- In4SbAs3 [#215]: B3LYP calculated width of the largest electronic gap close to E_F 0.769 eV, calculated highest occupied to lowest unoccupied eigenvalue gap 0.769 eV
- CuO [#131]: PBEsol V/N 10.7 Å³/atom; vs observed: CuO (C2/c): volume = 10.13 Å³/atom (diffraction)
- (110) monoclinic NaOH surface [#11], 9.4 Å film: HSE06 E_vac − E_CBM 1.24 eV
- (110) TiRu2Cu surface [#123], 8.7 Å film: SevenNet-l3i5 (machine-learned potential) surface formation energy 2.29 J/m^2
- Hf4CN [#65], vanadium substituting for Hf (next to 1 C and 2 N), 6.25% V: rSCAN density of states within about 0.4 eV of the Fermi energy 0.442 states/eV per atom
- (110) Fe5Co4Ni surface [#123], 5.9 Å film: PBEsol surface formation energy 2.55 J/m^2
- (0001) alpha-quartz SiO2 surface [#154], 12.7 Å film: PBE+D3(BJ) calculated bandgap 3.82 eV; vs observed: bulk SiO2 (quartz, P3121): band gap = 9.0 eV (approximate)
- Cr3Fe2 [C2/m], (100) surface, 11.4 Å film: LDA WF 4.64 eV
- Ruddlesden-Popper Ba2SnO4: HSE06@PBE calculated lowest direct bandgap 5.131 eV
- 2H-GaP, neutral P vacancy (V_{P}), 36-atom cell, Ga-rich: PBE formation energy 2.51 eV
- Fe [Fm-3m], (001) surface, 8.5 Å film: r²SCAN (remark: doubtful) density of states within about 0.2 eV of the Fermi energy 2.154 states/eV per atom
- β-GaSe [#194], Ge substituting for Ga (Ge_{Ga}), 1 in 16: LDA calculated highest occupied to lowest unoccupied eigenvalue gap 0.000 eV
- NbSiC2 [#160]: AM05 (remark: doubtful: it includes the strain energy of another functional's geometry) E_f 0.15 eV per atom
- IrCo [R-3m], (11-20) surface, 7.8 Å film: LDA density of states within about 0.2 eV of the Fermi energy 1.529 states/eV per atom, spin polarisation in the vicinity of the Fermi level -11.69 %, largest single-site spin moment (m_max) 1.480 μB
- HfTiO4 [#11]: PBEsol shortest interatomic distance d_min 1.788 Å
- θ-TaN [P-6m2], neutral N interstitial, 36-atom cell: r2SCAN+SOC density of states within about 0.4 eV of the Fermi energy 0.119 states/eV per atom